CaSi6 (Cmcm); DFT-LDA; ρ_calc: 2.763 g/cm^3; ⟨dNN⟩: 2.451 Å; cell parameter a: 4.463 Å; unit-cell parameter b: 10.02 Å; cell parameter along the c axis: 11.21 Å; average Ca-site bond length (18 nearest neighbors): 3.304 Å; vs measured: a = 4.495 Å (single-crystal and powder X-ray diffraction, on the paper's own axes)
BeAu (Pm-3m); PET-OMat-S (machine-learned potential); E_f: -0.14 eV/atom
tetragonal TiPbO3, uniaxial strain ∥ [001]: -1.5%; PBE0; calculated smallest direct gap: 4.642 eV
monoclinic NaOH, +1.5% (010) biaxial strain; DFT (PBEsol); average volume per atom: 10.6 Å^3/atom; vs measured: unstrained NaOH (P21/m): volume 10.98 Å³/atom (diffraction)
RhAl3 (Pm-3m); MACE-MPA-0 (machine-learned potential); longitudinal acoustic velocity (polycrystalline average): 6.319 km/s; polycrystalline shear wave velocity: 3.035 km/s; Debye characteristic temperature from elastic data: 417.9 K
Cr4CdMgSe8 (F-43m), ferromagnetic; PBEsol+U; maximum local spin moment: 3.186 μB
CuPt (P-6m2); PW91 (remark: doubtful); density of electronic states g(E) within roughly 0.2 eV on either side of the Fermi level: 0.437 states/eV per atom
ordered Sn0.5Si0.5O2 (Pmma), pressurized to 3 GPa; PET-MAD-S 1.6 (machine-learned potential); average volume per atom: 21.5 Å^3/atom
Lu2SbBi (R-3m); PBEsol+D3(BJ); calculated bandgap energy: 0.00 eV
HgZnSSe (P3m1); Stillinger-Weber (force field); average volume per atom: 23.8 Å^3/atom
half-Heusler NbCoSb (F-43m); DFT-LDA; average volume per atom: 16.7 Å^3/atom
TaSiC2 (P63mc); PET-OMat-S (machine-learned potential); average volume per atom: 12.4 Å^3/atom
PbNi2O3 (Cmmm), at 4 GPa; r2SCAN meta-GGA; net magnetization: 0.21 μB per atom
ordered Ge0.75Si0.25 (P3m1), uniaxial strain ∥ [1-100]: -2.4%; DFT (PBE); average volume per atom: 22.6 Å^3/atom
Na4OsN2S (P4/mmm); MACE-MPA-0 (machine-learned potential); lowest zone-center optical phonon frequency (negative if imaginary): 29.83 cm^-1
CaYVO4 (Cmcm); PBE+U; maximum local spin moment: 1.800 μB